Calculated properties

| Crystal | Space group | Case | Method | Result | measured |
|---|---|---|---|---|---|
| cubic Laves phase NbCr2 | - | - | r2SCAN meta-GGA | length of lattice vector a 6.898 angstrom; ρ 7.970 g/cc; ⟨d_NN⟩ 2.579 angstrom; average nearest-neighbor distance around Nb (CN = 16) 2.891 angstrom | a = 6.99 Å, density 7.76 g/cm³ |
| Ag1 Au1 In4 | P-3m1 | superlattice period 4 + 4 | r2SCAN meta-GGA | theoretical bandgap energy 0.00 eV | - |
| Ge1 S1 Sn1 Te1 | R3m | - | MACE-MPA-0 (machine-learned potential) | average volume per atom 27.4 Å³/atom | - |
| Lu1 Sc1 Se4 | P4/nmm | superlattice period 4 + 4 | DFT (PBEsol) | average volume per atom 20.5 Å³/atom | - |
| CaPbP2 | I-42d | - | r2SCAN meta-GGA | E_f -0.38 eV per atom | - |
| chalcopyrite AGS | I-42d | - | PET-MAD-S 1.6 (machine-learned potential) | average volume per atom 21.5 Å³/atom | volume 21.15 Å³/atom (diffraction) |
| Br2 I1 La1 | P21/m | - | MACE-MPA-0 (machine-learned potential) | incompressibility 20 GPa | - |
| InSn | P4/nmm | 4 + 4 superlattice | DFT-LDA | density of electronic states g(E) within roughly 0.4 eV on either side of the Fermi level 0.519 states/eV per atom | - |
| Au2 Ca1 Sr1 Zn2 | P21/c | superlattice period 2 + 2 | SevenNet-l3i5 (machine-learned potential) | average volume per atom 23.2 Å³/atom | - |
| Cu4 In2 Mn1 Zn1 | P4/mmm | - | HISS | density of electronic states g(E) within roughly 0.4 eV on either side of the Fermi level 0.205 states/eV per atom; spin polarisation near the Fermi level -11.35 %; maximum local spin moment 4.418 Bohr magnetons | - |
| Ge1 Ir2 Si1 Ti2 | P-6m2 | - | DFT-LDA | E_f -0.84 eV per atom | - |
| Y2SnGe | C2/m | 4 + 4 superlattice | r2SCAN meta-GGA | density of electronic states g(E) within roughly 0.4 eV on either side of the Fermi level 0.487 states/eV per atom | - |